{"compound": "rhombohedral Sc3BPb", "space_group": "R-3m, No. 166", "system": "aluminum incorporated on the lead sublattice (Al_Pb), substitution level 1/7", "method": "r2SCAN meta-GGA", "a [Å]": 6.608, "c [Å]": 8.088, "average bond length at the dopant site (12 nearest neighbors) [Å]": 3.264, "change in cell volume per atom [%]": -0.363}
{"compound": "(010) orthorhombic Al2AsSb surface", "space_group": "Pmc2_1, No. 26", "system": "7.2 Å thick", "method": "DFT (PBEsol)", "E_surf [J/m2]": 0.57}
{"compound": "Mg2InBi", "space_group": "Pmmn", "method": "r²SCAN+D4+SOC", "remark": "doubtful", "DOS within ~0.2 eV of EF [states/eV per atom]": 0.420}
{"compound": "tetragonal Ga2AlN3", "space_group": "P-4m2, No. 115", "method": "r2SCAN meta-GGA", "calculated width of the largest electronic gap close to EF [eV]": 2.877, "calculated highest occupied to lowest unoccupied eigenvalue gap [eV]": 2.877, "experimental value": "Ga2AlN3 (alloy, P63mc): band gap = 4.09 eV (film, photoluminescence peak)"}
{"compound": "PtTeSe4", "system": "sheet", "method": "DFT (PBEsol)", "DOS within ~0.4 eV of EF [states/eV per atom]": 0.173}
{"compound": "tetragonal AgHg2InTe4", "space_group": "I-42m, No. 121", "system": "cadmium incorporated on the mercury sublattice (Cd_Hg), substitution level 1/8", "method": "MACE-MPA-0 (machine-learned potential)", "substitution energy E_sub [eV]": -0.59}
{"compound": "Ta8Au", "space_group": "I4/mmm", "system": "(001) surface, 5.1 Å film", "method": "DFT (PBEsol)", "calculated band gap [eV]": 0.00}
{"compound": "Nb2Ru", "system": "film, in (001) orientation,, ≈10 Å thick, Nb → Al substitution at the outermost Nb sites", "method": "r2SCAN meta-GGA", "calculated band gap [eV]": 0.00}
{"compound": "TiTa2Ge6", "system": "film, in (001) orientation,, ~14 Å thick ({0001} of the parent hexagonal lattice), outermost Ta replaced by Nb", "method": "DFT (PBEsol)", "calculated band gap [eV]": 0.00}
{"compound": "tetragonal BaIrSnGe", "space_group": "P4/nmm, No. 129", "method": "HSE06 hybrid DFT", "DOS within ~0.4 eV of EF [states/eV per atom]": 0.325}
{"compound": "orthorhombic VSe5", "space_group": "Cmcm, No. 63", "system": "2D sheet, 1-layer", "method": "r²SCAN+rVV10", "remark": "doubtful: the k-mesh, or the interpolation on it, may be too coarse", "DOS within ~0.2 eV of EF [states/eV per atom]": 0.102}
{"compound": "2H-WS2", "space_group": "P6_3/mmc, No. 194", "system": "2D sheet, 3L", "method": "r²SCAN+rVV10", "electron affinity (EA) [eV]": 4.01, "experimental value": "WS2 (R3m): electron affinity = 3.62 eV (film, 1 layer, inverse photoemission with UPS)"}